CoCuInSb (No. 31) was studied in optB88-vdW, where its theoretical bandgap equals 0.0 eV. Cd₄MgO₅ (No. 8) was studied in DFT (PBEsol) (remark: doubtful: the gap is so narrow that the bands may be crossed or inverted), where its theoretical lowest direct band-gap energy E_dir equals 0.093 eV. Within DFT (PBEsol), AuLiSn₂ (No. 164) (-1.5% uniaxial strain along [0001]) (remark: doubtful) is found to have a strain-induced change in total energy of 0.989 meV per atom. SeSn₂Te (No. 123) was studied in r2SCAN meta-GGA, where its volume per atom equals 30 Å^3/atom. MgZn₁₃ (No. 226) was studied in DFT (PBEsol), where its volume per atom equals 15 Å^3/atom. Within DFT (PBE), Be₁₂Ta (No. 139) is found to have a volume per atom of 9 Å^3/atom. Within DFT-LDA, CGe₂O₂ (No. 119) (-0.5% biaxial strain in the (001) plane) is found to have a strain-induced change in total energy of 0.533 meV per atom and a mean in-plane stress (negative in compression) of -1.462 GPa. Measurements on Al2GaN3 (alloy, P63mc) find a band gap of 4.87 eV (film, optical transmittance and reflectance). Within PBE0@PBE, Al₂GaN₃ (No. 156) (-0.5% biaxial strain in the (0001) plane) is found to have a theoretical lowest direct band-gap energy E_dir of 4.993 eV. Within HSE06@PBE, BaO₆SrZr₂ (No. 123) is found to have a theoretical bandgap of 5.1 eV. CdZnS2 (P3m1) was studied in HSE06 hybrid DFT, where its theoretical bandgap equals 2.5 eV. In the lab, unstrained Se (trigonal, P3121) shows a highest zone-centre phonon of 237 cm⁻¹ (A1 mode, Raman scattering). trigonal Se (No. 154) (-2.25% uniaxial strain along [11-20]) was studied in MACE-MPA-0+D3(BJ) (machine-learned potential) (remark: doubtful: it relaxed to a cell whose proportions differ from the given one's by over 8%; without LO-TO splitting), where its highest-frequency Γ mode without LO–TO splitting equals 203 cm^-1. Within r2SCAN+rVV10, AsB₄In₂N₅ (No. 8) is found to have a volume per atom of 14 Å^3/atom. When unstrained CSi (15R, R3m) is measured, the electron mass is 1 m_e. 15R-CSi (+1% uniaxial strain along [0001], other dimensions held) was studied in DFT (PBEsol), where its electron effective mass equals 0.35 m_0. CSi₂Sn (No. 25) was studied in PET-OMat-S (machine-learned potential), where its bulk elastic modulus equals 90 GPa. INNaTi (No. 160) was studied in DFT (PBE), where its magnetic moment per atom equals 0.2 Bohr magnetons per atom. Within r2SCAN+rVV10, Cu₂P₂Si (No. 47) (at 5 GPa) is found to have a theoretical bandgap of 0.0 eV.